We ran DFT-r2SCAN on Ca3Ga2Ge2 (space group Immm) and found that its volume is 24.0 A^3/atom.
When Sb4SiSe2S6 (space group R3m) is calculated with PBEsol+D3, the volume is 25.2 A^3/atom.
We ran DFT-PBEsol on SrCu2O3 (space group Pmmn) and found that its volume is 13.1 A^3/atom.
When MnCo2Se6 (space group C2/m) is calculated with rVV10, the volume is 19.5 A^3/atom.
We ran r2SCAN+rVV10 on Rh2Si (space group Pnma) and found that its volume is 13.0 A^3/atom.
When Sc2Mo2B3 (space group P-1) is calculated with DFT-HSE06, the volume is 14.0 A^3/atom.
When Na2Li2ZrO4 (space group C2/m) is calculated with MACE-MPA-0+D3(BJ) (machine-learned potential), the volume is 12.1 A^3/atom.
We ran r2SCAN+D3(BJ) on Cu3Al4 (space group R-3m) and found that its volume is 13.4 A^3/atom.
We ran TM on Sc8Pt6SnGe (space group Fmm2) and found that its volume is 18.9 A^3/atom.
When BaNi2Si (space group R-3m) is calculated with MACE-MPA-0 (machine-learned potential), the volume is 20.3 A^3/atom.
We ran DFT-HSE06 on Sr5Ta2Sb2O15 (space group P3m1) and found that its volume is 13.3 A^3/atom.
When Po (space group R-3m) is calculated with SG4, the volume is 35.1 A^3/atom. When it is measured, the volume is 36.61 Å³/atom (diffraction).
We ran MACE-MPA-0 (machine-learned potential) on ScCu4P2 (space group R-3m) and found that its volume is 13.9 A^3/atom.
When BaFeRhP2 (space group I-4m2) is calculated with DFT-r2SCAN, the volume is 18.9 A^3/atom.
When Sr2PbSnO (space group P4/mmm) is calculated with optPBE-vdW, the volume is 27.1 A^3/atom.
We ran DFT-r2SCAN on La5AuSn2 (space group Pbam) and found that its volume is 33.2 A^3/atom.